First-principles data

With RPBE, we obtain for face-centered cubic Cu(111) (d_slab = 16.8 Å) (remark: doubtful: it includes the strain energy of another functional's geometry) a γ_surf of 1.05 J/m². When Cu (Fm-3m) is measured, the mean surface energy is 1.72 J/m² (polycrystal).

With r²SCAN, we obtain for a (111) thin film of LiZn (~14 Å thick) a near-Fermi-level density of states (DOS, window half-width ≈ 0.2 eV) of 0.318 states/eV per atom.

With Stillinger-Weber (force field), we obtain for ordered Zn0.5Hg0.5Se0.5Te0.5 (R3m, #160) a mean atomic volume of 27.7 A^3/atom.

Calculations on RuNiGe2(100) (P21, #4) (d_slab = 4.8 Å) with PBE+rVV10L yield a work function Φ of 4.53 eV.

Calculations on Pb3Si2GeC6 (P31m, #157) with PET-MAD-S 1.6+D3(BJ) (machine-learned potential) yield a mean atomic volume of 14.4 A^3/atom.

With GGA-PBE, we obtain for gray As (R-3m) a lattice parameter along the a axis of 3.815 Å, a lattice parameter c of 10.79 Å, a mass per unit volume of 5.489 g/cm^3, an avg. NN distance rNN of 2.554 Å and a mean interatomic distance between arsenic and its 3 nearest neighbouring atoms of 2.554 Å. Experimentally, it has a = 3.76, c = 10.55 Å (α (A7), hexagonal axes) and a density of 5.73 g/cm³ (gray arsenic (α)).

With r2SCAN+D3(BJ)+SOC, we obtain for Sc on the Ta site (Sc_Ta) in TiNb2TaC4 (P2/m, #10) (1-in-4 replacement) (remark: doubtful: it includes the strain energy of another functional's geometry) a substitution energy E_sub of -0.50 eV.

Calculations on YLuO3(11-20) (P3m1, #156) (d_slab = 5.5 Å) with r²SCAN yield an IP of 3.98 eV.

With r2SCAN+D4, we obtain for a neutral La-site vacancy (V_La) in LaHg2 (P6/mmm, #191) (36-atom supercell at -1% (0001) epitaxial strain) a near-Fermi-level density of states (DOS, window half-width ≈ 0.4 eV) of 0.654 states/eV per atom.

With GGA-PBEsol, we obtain for a neutral native Sb interstitial (Sb_i) in In6SbAs4P (Cm, #8) (36-atom supercell, referenced to the pure elements) (remark: doubtful) an E_f of 2.31 eV.

With SevenNet-l3i5 (machine-learned potential), we obtain for LaMnSi2(001) (Cmcm, #63) (d_slab = 6.0 Å) a γ_surf of 1.24 J/m².

Calculations on a neutral native K interstitial (K_i) in rock-salt KCl (32-atom host supercell) with GGA-PBE (remark: doubtful: the moment doesn't fit the electron count, so bands are partly filled on this k-mesh) yield a cell spin magnetic moment of 0.744 Bohr magnetons and a largest on-site spin moment of 0.009 Bohr magnetons.

With vdW-DF-cx, we obtain for CuGaI2Br2 (C2/m, #12) a mean atomic volume of 27.9 A^3/atom.

Calculations on baddeleyite-type TaNO(001) (d_slab = 5.2 Å) with GGA-PBE yield a computed direct gap Eg,dir of 1.873 eV. As measured, bulk TaNO (P21/c) has a smallest direct gap of 2.67 eV (powder, optical).

Calculations on ordered WSi1.5Ge0.5 (Amm2, #38) with PET-MAD-S 1.6 (machine-learned potential) yield a modulus of rigidity (Hill average) of 162.9 GPa and a Young's modulus (Voigt–Reuss–Hill average) of 381.5 GPa.

With PET-OMat-S (machine-learned potential), we obtain for PtCu5(10-10) (P-3m1, #164) (d_slab = 6.8 Å) a γ_surf of 1.63 J/m².

Calculations on Ga on the Si site (Ga_Si) in α-Pt2Si (1-in-8 replacement) with GGA-PBEsol (remark: doubtful: the cells may differ in a second way, such as a distortion that only some of them made, so their differences needn't come from the stated change) yield a substitution energy E_sub of 0.73 eV.

Calculations on N on the S site (N_S) (next to 2 Mo and 1 Re) in MoReS2Te2 (Imm2, #44) (1-in-8 replacement) with AM05 yield a near-Fermi-level density of states (DOS, window half-width ≈ 0.4 eV) of 0.429 states/eV per atom.

With HSE, we obtain for MgAgAs-type TiPtGe(110) (d_slab = 4.2 Å) (remark: doubtful: the step to a band edge, which was taken from another method's bands, may not hold here) a computed energy gap of 0.65 eV.

With rev-vdW-DF2, we obtain for a (100) thin film of PtGe2 (~12 Å thick, outermost Ge replaced by Pb) a work function Φ of 4.22 eV.

With GGA-PBEsol, we obtain for Ge2BiSb3Te4Se4 (Cm, #8) a computed energy gap of 0.00 eV.

With AM05, we obtain for Ni4AgCuSn2 (P4/mmm, #123) a near-Fermi-level density of states (DOS, window half-width ≈ 0.4 eV) of 0.588 states/eV per atom.

With HSE06@PBE, we obtain for a two-dimensional crystal of Pb2Sn2SO3 a computed energy gap of 2.78 eV.

With GGA-PBEsol, we obtain for TiWSn4 (Fdd2) a mean atomic volume of 20.8 A^3/atom.